Computed values

- Zr$_{26}$N$_{27}$ (Fm$\bar{3}$m, cubic): LDA bulk modulus B$_0$ 275 GPa
- TaAu2 (Immm): r2SCAN bulk modulus B$_0$ 207 GPa
- TaNbBC (Cmcm): PBEsol bulk modulus B$_0$ 291 GPa
- L10 PtHg: r2SCAN bulk modulus B$_0$ 164 GPa
- boron monophosphide (BP) (P6$_3$mc, hexagonal): r2SCAN bulk modulus B$_0$ 170 GPa [expt.: BP (cubic zinc-blende, F-43m): bulk modulus 179 GPa (single crystal, 300 K, single-crystal synchrotron XRD in diamond anvil cell)]
- indium sesquiselenide (In$_2$Se$_3$) (Cm, monoclinic): r2SCAN+rVV10 bulk modulus B$_0$ 37 GPa [expt.: In2Se3 (beta' (monoclinic, layered), C2/m): bulk modulus 41.7 GPa (powder, synchrotron XRD in diamond anvil cell)]
- NiAs-type RhBi: r2SCAN bulk modulus B$_0$ 128 GPa
- alpha-Bi2O3 (P21/c): r2SCAN bulk modulus B$_0$ 55 GPa [expt.: bulk modulus 85.4 GPa (alpha, monoclinic, powder, 300 K, high-pressure synchrotron XRD)]
- V$_6$O$_{11}$F (Amm2, orthorhombic): r2SCAN bulk modulus B$_0$ 213 GPa
- Hf2Rh2In (P4/mbm): r2SCAN bulk modulus B$_0$ 160 GPa
- Ba$_2$Ta$_2$O$_7$ (Fd$\bar{3}$m, cubic): r2SCAN bulk modulus B$_0$ 168 GPa
- KNaCdTe$_2$ (Pnma, orthorhombic): r2SCAN+rVV10 bulk modulus B$_0$ 22 GPa